WC predicts that CuAl2 (copper dialuminide) (space group I4/mmm, No. 139) has a near-Fermi-level density of states (DOS, window half-width ≈ 0.2 eV) of 0.339 states/eV per atom and a ⟨vF⟩ of 11.58 10⁵ m/s.
DFT (LDA) gives HfZrSSe3 (space group P3m1) (+1.5% biaxial strain in the (0001) plane, other dimensions held) a computed Eg (direct) of 0.870 eV.
DFT-PBE predicts that Cu (space group Fm-3m) (remark: doubtful) has a polycrystalline Poisson's ratio ν (Hill average) of 0.338 and a polycrystalline P-wave velocity of 4.847 km/s. Experiment gives Cu (Fm-3m) a Poisson's ratio of 0.35 (fcc) and a longitudinal speed of sound of 5.01 km/s (298 K).
DFT-PBE predicts that BaHF (space group F-43m) has a computed band-gap energy of 3.81 eV.
DFT-PBE predicts that SiC (silicon carbide) (space group P3m1, No. 156) (at 4.5 GPa) has an atomic volume of 10.3 Å3/atom. Experiment gives SiC (R3m) at ambient pressure a volume of 10.33 Å³/atom (diffraction).
DFT-PBEsol predicts that a two-dimensional structure of ScAsSe2Te (remark: doubtful) has a CBM depth below vacuum of 4.25 eV.
PBE+U predicts that VLiSiO4 (space group Cmcm, No. 63) has a maximum local spin moment of 1.900 Bohr magnetons.
MACE-MPA-0 (machine-learned potential) gives TiCrN2 (space group P4/mmm, No. 123) a bulk elastic modulus of 210 GPa.
rVV10 predicts that WMoO6 (space group Pm) (+1.5% biaxial strain in the (001) plane) has a unit-cell parameter a of 3.934 Å, a cell length b of 3.802 Å, a unit-cell parameter c of 7.145 Å, a crystallographic density Dx of 6.014 g/cm3, a mean nearest-neighbor separation of 1.794 Å and a smallest first-neighbour distance of oxygen of 1.687 Å.
DFT (LDA) gives Ta2O5 (tantalum(V) oxide) (space group Pbam, No. 55) (remark: doubtful: it includes the strain energy of another functional's geometry) a relative total energy (Pmmn phase taken as zero) of 134.4 meV atom⁻¹.
DFT-PBEsol gives InAlPBi (space group R3m) (-4.5% biaxial strain in the (0001) plane) an atomic volume of 26.7 Å3/atom.
DFT-PBEsol gives InScYN3 (space group Imm2, No. 44) (-2.4% equibiaxial strain in (001), other strain components zero) an elastic strain energy of 22.82 meV atom⁻¹ and an avg. in-plane stress (+ = tension) of -12.12 GPa.
PBE+D3(BJ) gives ordered TaWS2.5Se1.5 (space group Cm, No. 8) (+4.5% equibiaxial strain in (100), other strain components zero) a mean nearest-neighbor separation of 2.484 Å, a smallest first-neighbour distance of tantalum of 2.479 Å and a maximum distance from Ta to its first-shell neighbors of 2.644 Å.
DFT-PBE gives Sr3BAsO3 (space group P6_3/mmc, No. 194) a frequency of the lowest Γ-point optical mode (negative values denote imaginary frequencies) of 58.23 cm⁻¹.
PET-OMAD-S (machine-learned potential) gives HfGe2 (space group Fddd) a ΔHf of -0.54 eV per atom.
optB88-vdW gives HfTi4N5 (space group Immm) (at 4 GPa) a computed band-gap energy of 0.00 eV.
HSE03 gives ordered Mg0.375Zn0.625O (space group P3m1, No. 156) (P3m1 configuration, 25% heteroatomic pairs) (remark: doubtful: it includes the strain energy of another functional's geometry) a ΔE relative to the P3m1 ordered structure (12% unlike pairs) of -1.402 meV atom⁻¹.
PW91 gives AlYPAs (space group Pmm2, No. 25) an average electron effective mass of 0.43 m0.
MACE-MPA-0+D3(BJ) (machine-learned potential) gives GeZr2O6 (space group C2) a frequency of the lowest Γ-point optical mode (negative values denote imaginary frequencies) of 100.2 cm⁻¹.
DFT (LDA) predicts that ordered MnS0.5Se0.5 (space group P4mm, No. 99) (+1.5% equibiaxial strain in (001), other strain components zero) has a computed band-gap energy of 0.62 eV.
PET-MAD-S 1.6 (machine-learned potential) gives Sc3YLu2O9 (space group P3m1, No. 156) (+1.5% equibiaxial strain in (0001)) an elastic strain energy of 5.022 meV atom⁻¹ and an avg. in-plane stress (+ = tension) of 4.396 GPa.
DFT (r2SCAN) predicts that B4P2AsSb (space group Cm, No. 8) has a bulk elastic modulus of 140 GPa.
r2SCAN+rVV10 predicts that C (space group Fd-3m) has a relative total energy (P63/mmc phase taken as zero) of 67.71 meV atom⁻¹.
hybrid DFT (HSE06) gives TaCuS3 (space group Pnma, No. 62) a computed Eg (direct) of 1.088 eV. Experimentally, TaCuS3 (Pnma) has a band gap of 1.24 eV (photoluminescence).